Calculations on Nb3C2 [R-3c] with PBEsol+DMFT yield a largest local d moment surviving at long times in the paramagnet of 0.044 μB, a maximum instantaneous local moment of a d shell of 1.680 μB and a ratio of the quasiparticle effective mass to the band mass of 1.079.
With MACE-MPA-0 (machine-learned potential), we obtain for TaNbRu [Fmm2, #42] an average volume per atom of 16.6 Å3/atom.
Calculations on Al3Zn2Sn [P4/mmm, #123] with DFT (PBEsol) yield an enthalpy of formation of 0.10 eV/atom.
Calculations on Cu3TaSSe3 [R3m, #160] with DFT-LDA (remark: doubtful: it includes the strain energy of another functional's geometry) yield an enthalpy of formation of -0.51 eV/atom.
Calculations on 3C-SiC (+3% biaxial strain in the (111) plane) with DFT (PBEsol) yield an average volume per atom of 10.9 Å3/atom. Measurements on unstrained SiC (F-43m) find a volume of 10.35 Å³/atom (diffraction).
With SevenNet-l3i5 (machine-learned potential), we obtain for RbNa2H2F [I4/mmm, #139] an average volume per atom of 18.4 Å3/atom.
Calculations on Ti4ZrS5Se5 [P3m1, #156] with optB88-vdW (remark: doubtful: it includes the strain energy of another functional's geometry) yield an enthalpy of formation of -1.37 eV/atom.
With MS0, we obtain for KIrS2 [R3m, #160] a hole effective mass (harmonic mean over directions) of 0.997 m0.
With r2SCAN meta-GGA, we obtain for Al7P4SbAs2 [P1] a theoretical density of 3.109 g cm⁻³, an average nearest-neighbor distance of 2.404 Å, a cell length a of 6.892 Å, a length of lattice vector b of 6.893 Å, a lattice parameter c of 6.896 Å and an average distance d_avg from Sb to the 4 nearest atoms of 2.616 Å.
Calculations on BeCdSn2SbAs3 [Cm, #8] (-2.4% biaxial strain in the (001) plane) with SevenNet-0 (machine-learned potential) yield a lowest zone-center optical phonon frequency (negative if imaginary) of 42.64 cm-1.
Calculations on FeMoAl [P-3m1, #164] with DFT (PBEsol) (remark: not the ground state) yield a net spin moment of 0.55 Bohr magnetons per atom.
With LDA+U, we obtain for PdO2 [R-3m, #166] a lowest zone-center optical phonon frequency (negative if imaginary) of 509.4 cm-1.
With DD-r2SCANH+SOC, we obtain for Sc2PbHfO6 [R3] a calculated energy band gap of 4.66 eV.
With r2SCAN meta-GGA, we obtain for Al2NP [Pmn21] (at 12 GPa) a lowest zone-center optical phonon frequency (negative if imaginary) of 85.76 cm-1.
With SevenNet-0 (machine-learned potential), we obtain for BaAu2GaGe [I-4m2, #119] an average volume per atom of 24.1 Å3/atom.
Calculations on beta-GaS [P63/mmc] with TASK yield a calculated minimum direct energy gap of 3.109 eV. In experiments on it, the smallest direct gap is 3.05 eV.